Simulation summary

crystal & symmetry & case & theory & remark & result & observed \\
\hline
(0 0 1)-oriented B1 scandium antimonide surface & - & 8.8 Å thin film & DFT-PBE & - & work function Φ 4.1 eV & - \\
indium(I) chloride & - & 2D form & vdW-DF-cx & - & IP 5.3 eV & - \\
Cs2CdHgBr6 & P-3m1 & - & DFT-PBEsol & - & average electron effective mass 0.44 mₑ & - \\
Mo$_{2}$Co$_{2}$Ni & I4/mmm & Zn$_{Co}$ center, 1 in every 10 substituted & DFT-PBEsol & - & density of electronic states g(E) within roughly 0.4 eV on either side of the Fermi level 1.143 states/eV per atom; spin polarization near the Fermi level -40.05 %; net spin magnetic moment per cell 10.79 μB; maximum spin magnetic moment on a single atom 1.044 μB & - \\
(0 0 1)-oriented theta-alumina surface & - & 10.9 Å thin film & hybrid DFT (HSE06) & - & calculated band-gap energy 4.4 eV & bulk Al2O3 (θ, C2/m): band gap 7.4 eV \\
Hf$_{2}$TiCN$_{2}$ & I4/mmm & V$_{C}^{0}$ center, pure-element reservoirs, 30-atom supercell & DFT-PBE & - & E$_{form}$ 1.4 eV & - \\
ferroelectric LiNbO3 & R3c & (11-20) surface, 10.3 Å film & HSE06@PBE & - & E$_{vac}$ − E$_{CBM}$ 3.1 eV & LiNbO3 (R3c): electron affinity 1.5 eV \\
SnSi$_{4}$CGe$_{4}$ & Cm & V$_{Ge}^{0}$ center (site 1 of 4), pure-element reservoirs, 30-atom supercell & DFT-PBE & - & E$_{form}$ 0.6 eV & - \\
(1 0 0)-oriented IrCuAl$_{4}$ surface & I422 & 9.1 Å thin film & DFT-PBE & - & density of electronic states g(E) within roughly 0.2 eV on either side of the Fermi level 0.385 states/eV per atom & - \\
WMoS3Se & P3m1 & - & r2SCAN+D3(BJ) & - & unit-cell parameter a 3.201 Å; length of lattice vector c 12.52 Å & - \\
Cs$_{2}$ClBr & P4/mmm & Cl$_{i}^{0}$ center, 32-atom simulation cell, +1.2% equibiaxial strain parallel to (001) & DFT-PBE & - & net spin magnetic moment per cell 1 μB; maximum spin magnetic moment on a single atom 0.375 μB & - \\
(0 1 0)-oriented HfTi$_{3}$N$_{2}$ surface & Amm2 & 7.0 Å thin film & DFT-PBEsol & - & work function Φ 3.7 eV & - \\
(0 0 1)-oriented HfTiSi$_{4}$ surface & C2/m & 19.2 Å thin film & DFT-PBEsol & - & surface formation energy 1.7 J m⁻² & - \\
(1 0 0)-oriented La$_{4}$Y$_{2}$O$_{9}$ surface & C2/m & 13.5 Å thin film & DFT (r2SCAN) & - & E$_{vac}$ − E$_{CBM}$ 1.8 eV & - \\
(1 0 0)-oriented PtPdGeSi surface & Pmn2$_{1}$ & 5.4 Å thin film & DFT-PBE & - & surface formation energy 1.2 J m⁻² & - \\
aluminum antimonide & P3m1 & H$_{i}^{0}$ center, Sb-rich chemical potentials, 36 atoms per supercell, biaxial ε$_{∥}$ = +2.25% in (0001) & DFT (r2SCAN) & doubtful: it includes the strain energy of another functional's geometry & E$_{form}$ 1.6 eV & - \\
(0 1 0)-oriented SnIn surface & C2/m & 6.7 Å thin film & DFT-PBEsol & - & mean NN distance 3.132 Å; extent of the slab's atomic coordinates along the surface normal 5.118 Å; shortest interatomic distance 3.069 Å & - \\
Pd$_{3}$IrPt$_{2}$Ge$_{3}$ & Pm & - & revTPSS & - & density of electronic states g(E) within roughly 0.4 eV on either side of the Fermi level 0.370 states/eV per atom; enthalpy of mixing ΔH$_{mix}$ from the Pm end members PdPtGe and PdIrGe 13.96 meV/atom & - \\
PbSnSe$_{2}$Te & R3m & 2D form, 3 ML & rVV10 & doubtful & work function Φ 5.1 eV & - \\
(1 0 1)-oriented tetragonal germanium dioxide surface & - & 9.7 Å thin film & HSE06@PBE & - & E$_{vac}$ − E$_{CBM}$ 5.0 eV & - \\
Rb$_{3}$KH$_{2}$F$_{2}$ & I4/mmm & V$_{Rb}^{0}$ center (next to 4 F and 2 H), supercell of 32 atoms & HSEsol & - & calculated largest energy gap near the Fermi level 4.314 eV; calculated electronic gap between occupied and empty levels 0.000 eV; maximum spin magnetic moment on a single atom 0.175 μB & - \\
(11$\bar{2}$0)-oriented hexagonal lanthanum oxysulfide surface & - & 8.0 Å thin film & HSE06@PBE & - & E$_{vac}$ − E$_{CBM}$ 1.1 eV & - \\
low quartz (silica) & - & - & DFT-PBE & - & volume 13 Å^3/atom & volume 13.03 Å³/atom (diffraction) \\
(1 1 0)-oriented B2 cesium chloride surface & - & 5.6 Å thin film & DFT (LDA) & - & IP 5.7 eV & CsCl (Pm-3m): ionisation energy 7.71 eV (photoelectric threshold) \\